Computed values

Compound  Symmetry  System  experiment  Theory  Remark  Result
Na4Au2CSe  Amm2  -  -  PBE+D3(BJ)  -  calculated electronic band gap 0.0 eV
tin zirconium sulfide SnZrS4  P-3m1  -  -  r2SCAN+D3(BJ)  doubtful  lattice parameter c 23.53 Å
scheelite-type potassium tetraoxotechnetate(VII)  -  at 3 GPa  KTcO4 (I41/a) at ambient pressure: volume = 16.99 Å³/atom (diffraction)  GGA-PBE  -  mean atomic volume 16 Å3/atom
WHfSi2  Pmc21  -  -  GGA-PBEsol  doubtful: it includes the strain energy of another functional's geometry  heat of formation -0.4 eV atom⁻¹
HfGeTi2O8  P2  -1.2% biaxial strain in the (001) plane  -  r²SCAN  -  maximum first-shell bond length around germanium 1.925 Å; lattice strain Δd/d0 of the (001) planes 1.552 %
SbNbCl8  C2/m  -  -  PBE+D3(BJ)  -  mean atomic volume 27 Å3/atom
InBN2  P3m1  -  -  r²SCAN  -  electron effective mass m* 0.20 m_0
TiSi2O6  C2  -1% biaxial strain in the (100) plane  -  GGA-PBEsol  doubtful  electron effective mass m* 6.39 m_0